Computed values

CrW3C2N2 (Fmm2); GGA-PBEsol; atomic volume: 10 A^3/atom
hafnium zirconium titanium oxide (HfZrTi2O8) (P2), +0.5% uniaxial deformation along [010]; GGA-PBEsol; atomic volume: 11 A^3/atom
Mn2SeSO8 (Amm2), +2% biaxial strain in the (001) plane; r²SCAN; atomic volume: 13 A^3/atom
Cs2Sn2Br3I3 (Cmmm), -1.5% uniaxial deformation along [100]; r²SCAN; atomic volume: 43 A^3/atom
indium aluminum oxide (InAlO3) (R3c), ε_biax = +0.75% in the (0001) plane; SevenNet-0 (machine-learned potential); atomic volume: 11 A^3/atom
hexagonal GaS, ε_biax = +1.5% in the (0001) plane; PET-MAD-S 1.6+D3(BJ) (machine-learned potential); atomic volume: 22 A^3/atom; vs measured: unstrained GaS (P63/mmc): volume = 21.57 Å³/atom (diffraction)
nickel silicide (NiSi) (Pmmn), ε_biax = +3.6% in the (010) plane; DFT-LDA; atomic volume: 11 A^3/atom; vs measured: unstrained NiSi (Pnma): volume = 12.10 Å³/atom (diffraction)
In3GaSe3S (P3m1); PBE+D3(BJ); atomic volume: 27 A^3/atom